Computed values

formula  space group  experiment  method  remark  result
Bi2CdS4  C2/m  a = 13.12, b = 3.986, c = 14.623 Å (single crystal, 296.2 K, single-crystal X-ray diffraction, on the paper's own axes)  GGA-PBE  -  a-axis lattice constant 13.307 Å; b 4.029 Å; unit-cell edge length c 14.954 Å; lattice parameter β 116.06 deg
full-Heusler Ni2VSn  -  a = 6.04 Å (L2_1)  AM05  -  a-axis lattice constant 5.961 Å
Ta4AlC3 MAX phase  -  a = 3.112, c = 24.111 Å (293 K, diffraction)  r²SCAN-L  -  a-axis lattice constant 3.135 Å; unit-cell edge length c 24.182 Å
YbTe  Fm-3m  a = 6.35 Å (powder X-ray diffraction)  RPBE  -  a-axis lattice constant 6.414 Å
BaLa2In2S7  #55  -  GGA-PBE  -  a-axis lattice constant 11.718 Å; b 12.540 Å; unit-cell edge length c 4.094 Å
MoI2  Cmce  a = 15.803, b = 12.562, c = 12.562 Å (diffraction, on the paper's own axes)  PBE0  it relaxed far from the starting structure  a-axis lattice constant 17.415 Å; b 12.779 Å; unit-cell edge length c 12.772 Å
LiSrBO3  #14  a = 6.476, b = 6.684 Å (diffraction, on the paper's own axes)  SCAN  -  a-axis lattice constant 6.461 Å; b 6.674 Å; unit-cell edge length c 7.672 Å; lattice parameter β 122.79 deg
double perovskite lanthanum magnesium titanate  -  a = 5.564 Å (powder XRD, on the paper's own axes)  r²SCAN0  -  a-axis lattice constant 5.531 Å; b 5.553 Å; unit-cell edge length c 9.574 Å; lattice parameter β 125.21 deg
zinc-blende CdS  F-43m  a = 5.818 Å (β (cubic))  optB88-vdW  -  a-axis lattice constant 5.904 Å
cuprostibite (dicopper antimonide)  -  a = 3.99, c = 6.09 Å (Cu2Sb type)  HSE06+D3  -  a-axis lattice constant 3.897 Å; unit-cell edge length c 6.053 Å
o-Fe7C3  #62  a = 4.537, b = 6.892, c = 11.913 Å (diffraction, on the paper's own axes)  B3LYP  it relaxed far from the starting structure  a-axis lattice constant 4.857 Å; b 6.696 Å; unit-cell edge length c 12.594 Å
elpasolite cesium silver indium chloride  -  a = 10.481 Å (cubic double perovskite (elpasolite), powder XRD)  GGA-PBEsol  -  a-axis lattice constant 10.384 Å
A15 Mo3Ga  -  a = 4.943 Å (β-W type)  LDA  -  a-axis lattice constant 4.879 Å
pyrite-type rhodium diselenide  -  a = 6.002 Å (pyrite)  revTPSS  -  a-axis lattice constant 6.013 Å
1T-platinum disulfide  -  a = 3.537 Å (CdI2 type)  r²SCAN  -  a-axis lattice constant 3.548 Å; unit-cell edge length c 5.617 Å
YCd4O(BO3)3  #8  -  HSE06  -  a-axis lattice constant 7.925 Å; b 15.756 Å; unit-cell edge length c 3.495 Å
pyrite-type silicon diarsenide  -  a = 6.023 Å (diffraction)  AM05  -  a-axis lattice constant 6.010 Å
Nd4InSbS9  P43212  a = 10.072, c = 27.829 Å (293 K, diffraction)  r²SCAN+rVV10  -  a-axis lattice constant 10.135 Å; unit-cell edge length c 27.936 Å
TlTaS3  #62  a = 9.228, b = 3.503, c = 14.209 Å (diffraction, on the paper's own axes)  revPBE+D3  -  a-axis lattice constant 8.988 Å; b 3.469 Å; unit-cell edge length c 14.197 Å
Heusler Ni2NbGa  #225  a = 5.958 Å (Cu2MnAl type)  vdW-DF2  -  a-axis lattice constant 6.132 Å
ScRh3  #221  a = 3.898 Å (ordered Cu3Au type)  r²SCAN  -  a-axis lattice constant 3.897 Å
RbCuZrS3  #63  a = 3.76 Å (single crystal, 293 K, single-crystal X-ray diffraction, on the paper's own axes)  optB88-vdW  -  a-axis lattice constant 3.772 Å; b 14.571 Å; unit-cell edge length c 9.836 Å
CaMg2  #194  a = 6.22, c = 10.1 Å (MgZn2 type (C14))  MS2  -  a-axis lattice constant 6.236 Å; unit-cell edge length c 10.000 Å
Tl3CuNb2Se12  P21/c  -  GGA-PBE  it relaxed far from the starting structure  a-axis lattice constant 9.937 Å; b 13.954 Å; unit-cell edge length c 17.382 Å; lattice parameter β 119.08 deg
MnP-type rhodium germanide  -  a = 5.704, b = 3.215, c = 6.504 Å (orthorhombic MnP-type, Pnma setting, single crystal X-ray diffraction, on the paper's own axes)  HSE06  -  a-axis lattice constant 5.593 Å; b 3.454 Å; unit-cell edge length c 6.215 Å
zirconium disilicide  #63  a = 3.72, b = 14.76, c = 3.67 Å (diffraction, on the paper's own axes)  optB86b-vdW  -  a-axis lattice constant 3.696 Å; b 14.768 Å; unit-cell edge length c 3.672 Å
D0a NbNi3  -  a = 4.26, b = 5.116, c = 4.565 Å (diffraction, on the paper's own axes)  r²SCAN  -  a-axis lattice constant 4.222 Å; b 5.068 Å; unit-cell edge length c 4.516 Å
CaZn2N2  #164  a = 3.464, c = 6.01 Å (powder X-ray diffraction)  HSE06+D3  -  a-axis lattice constant 3.407 Å; unit-cell edge length c 5.893 Å
bismuth zinc oxyborate  #32  a = 10.823, b = 11.016, c = 4.884 Å (293 K, diffraction, on the paper's own axes)  GGA-PBE  -  a-axis lattice constant 10.956 Å; b 11.140 Å; unit-cell edge length c 4.952 Å
cesium tin iodide  #62  a = 10.35, b = 4.763, c = 17.684 Å (300 K, X-ray diffraction, on the paper's own axes)  vdW-DF2  it relaxed far from the starting structure  a-axis lattice constant 9.276 Å; b 12.745 Å; unit-cell edge length c 8.591 Å
C15 LaRh2  #227  a = 7.646 Å (C15, X-ray diffraction)  RPBE  -  a-axis lattice constant 7.759 Å
Sr(N3)2  Fddd  a = 6.12, b = 11.546, c = 11.826 Å (single crystal, single-crystal X-ray diffraction, on the paper's own axes)  r²SCAN+D3  -  a-axis lattice constant 6.098 Å; b 11.546 Å; unit-cell edge length c 11.681 Å